Simulation summary

compound & space group & case & method & remark & atomic volume [Å^3/atom] & observed \\
\hline
In$_2$AlN$_3$ & P$\bar{3}$m1, #164 & at 3 GPa & r²SCAN-L & - & 11 & - \\
Mo$_2$N (dimolybdenum nitride) & R$\bar{3}$m, #166 & - & HISS & - & 12 & Mo2N (I41/amd): volume = 11.76 Å³/atom (diffraction) \\
Hf$_4$InGeN$_2$ & P$\bar{6}$m2, #187 & - & r2SCAN & - & 16 & - \\
pyrite-type PbO2 & Pa-3 & - & HSE06 & - & 13 & PbO2 (P42/mnm): volume = 13.88 Å³/atom (diffraction) \\
Cu2ZnSnS2Te2 & Fmm2 & at 4 GPa & mBEEF & - & 23 & - \\
MgAuZn & Pm, #6 & - & HSE06 & - & 17 & - \\
Sr$_2$TiGaN & P4/mmm, #123 & - & r2SCAN & - & 24 & - \\
BiScO$_2$S & P4mm, #99 & - & r²SCAN+D3(BJ) & - & 18 & - \\
Fe$_2$Ga$_2$S$_5$ & P$\bar{3}$m1, #164 & -1.2% uniaxial strain along [11-20] & r²SCAN+rVV10 & not the ground state & 19 & - \\
CsCl-type VRu & - & +1% biaxial strain in the (110) plane & PBEsol & - & 13 & unstrained VRu (Pm-3m): volume = 13.50 Å³/atom (diffraction) \\
Be3ZnSeTe3 & Pm & - & PBEsol & - & 22 & - \\
Nb$_2$Pd & Fmmm, #69 & +1% biaxial strain in the (100) plane & HSE12s & - & 17 & - \\
Sr$_2$AgAl & Fm$\bar{3}$m, #225 & - & r²SCAN-L & - & 30 & - \\
Sc$_2$PdAg & Immm, #71 & - & HISS & - & 19 & - \\
Gd$_2$B & R$\bar{3}$m, #166 & - & HSE06 & - & 26 & - \\
ordered Ge$_{0.75}$Si$_{0.25}$ & R3m, #160 & +1% biaxial strain in the (0001) plane & Tersoff (force field) & - & 22 & - \\